Computed values

AlP in P42/mnm was studied in evGW@r2SCAN, where its theoretical energy gap equals 2.95 eV. In the lab, AlP (F-43m) shows a band gap of 2.5 eV. ZrSnPtS₆ in P3m1, #156 (shear strain of +0.75% between the [112̄0] and [11̄00] directions) was studied in HSE06+D3(BJ), where its theoretical energy gap equals 1.02 eV. Within HSE, V₃MoSi₂ in Cmmm, #65 (constrained to the Ti₃MoSi₂ lattice) is found to have a theoretical energy gap of 0.00 eV. Within HSE, Cu2ThSb2 in P-3m1 is found to have a theoretical energy gap of 0.00 eV. Within LDA, γ-indium monoselenide (+1.5% [11̄00] uniaxial strain) (remark: doubtful: the gap is so narrow that the bands may be crossed or inverted) is found to have a theoretical energy gap of 0.09 eV. In the lab, unstrained InSe (γ, R3m) shows a band gap of 1.25 eV (single crystal, 298 K, PL peak energy, exfoliated multilayer flake about 20 nm thick, photoluminescence). 1T-palladium diselenide in P3̄m1, #164 was studied in HSE06+D3(BJ), where its theoretical energy gap equals 0.00 eV. Experimentally, PdSe2 (layered pentagonal, Pbca) has a band gap of 0.5 eV (optical transmission and reflection). Within HSE, Sc2CoNi5B4 in Cmmm is found to have a theoretical energy gap of 0.00 eV. Na₂TaBiO₆ in R3, #146 (-0.8% (101̄0) biaxial strain) was studied in HSE, where its theoretical energy gap equals 2.79 eV.